DFT results

We ran Allen and Dynes's formula in PBEsol on β-elemental tin (mu star: 0.09) and found that its superconducting temperature by Allen and Dynes's formula is 4.4 K. In experiments on it, the superconducting temperature is 3.72 K (bulk).
We ran anisotropic Eliashberg theory in PBEsol on fcc elemental lead (mu star: 0.09) and found that its T_c obtained by solving the anisotropic Eliashberg equations is 5.7 K. In the lab, it shows a superconducting temperature of 7.19 K (bulk).
When KNbO3 (potassium metaniobate) in No. 99 (kelvin: 425) is calculated with dynamics in feram, the ferroelectric–paraelectric transition temperature (feram) is 648 K and the polarization from feram effective-Hamiltonian MD at 425 K is 49.2 μC/cm².
We ran UppASD on LiEuN in P42/mmc (low: 30, high: 60, field: 5) and found that its magnetic entropy change −ΔS_m at 5 T averaged from 30 to 60 K is 14.9 J/(kg K), its peak magnetocaloric entropy change per unit mass in an applied field of 5 T is 21.1 J/(kg K) and its Monte Carlo estimate of the magnetic ordering temperature T_C is 53 K.
We ran r2SCAN on ordered In0.75Ga0.25P in No. 215 and found that its r2SCAN electronic dielectric constant is 9.74.
When wurtzite zinc monoxide is calculated with r2SCAN, the cell volume per atom is 11.8 Å³/atom. Experimentally, it has a volume of 11.90 Å³/atom (293 K, diffraction).
When ordered Mg0.75Zn0.25O in No. 139 is calculated with r2SCAN, the crystallographic density D_x is 4.46 g/cm³, the E_hull (compound itself excluded from the hull) is 22 meV atom⁻¹ and the energy of cohesion is 4.86 eV per atom.
When RbK2Bi in Fm-3m is calculated with r2SCAN+rVV10, the net spin moment is 0.00 μ_B/atom.
We ran HSE06 on LiMnPO4 (lithium manganese(II) phosphate) in No. 62 (element: Li, share: 35) and found that its mean voltage for removing all the Li, by HSE06 with that share of exact exchange is 3.93 V.
When rhombohedral lanthanum nickel manganese oxide is calculated with r2SCAN, the net spin moment is 0.50 μ_B/atom. Measurements on La2NiMnO6 (double perovskite, P21/c) find a saturation moment per atom of 0.496 μB (ceramic, low temperature).
We ran r2SCAN on Na3SrMo4O12 in Im-3m and found that its cell volume per atom is 11.8 Å³/atom.
When POCl2F in No. 12 is calculated with r2SCAN+rVV10, the cell volume per atom is 21.5 Å³/atom.
We ran r2SCAN on ordered Ga0.5Al0.5N in No. 156 and found that its hole effective mass in the heaviest direction is 3.47 m₀, its DOS effective mass m_d* for holes is 2.75 m₀, its energy separation between the highest and second-highest valence bands at the VBM k-point is 0.00 eV and its minimum splitting between the top two valence bands near the VBM is 0.00 eV.
We ran r2SCAN on monoclinic gallium sesquioxide and found that its cell volume per atom is 10.5 Å³/atom. As measured, it has a volume of 10.44 Å³/atom (273 K, diffraction).
We ran r2SCAN on RbGeCl3 (rubidium germanium trichloride) in No. 160 and found that its crystallographic density D_x is 2.75 g/cm³, its E_hull (compound itself excluded from the hull) is 35 meV atom⁻¹ and its energy of cohesion is 3.18 eV per atom.
We ran PBEsol on perovskite potassium trifluoronickelate in No. 221 and found that its energy cost of moving an electron between two ions divided by the hopping broadening of its orbitals is 4.95.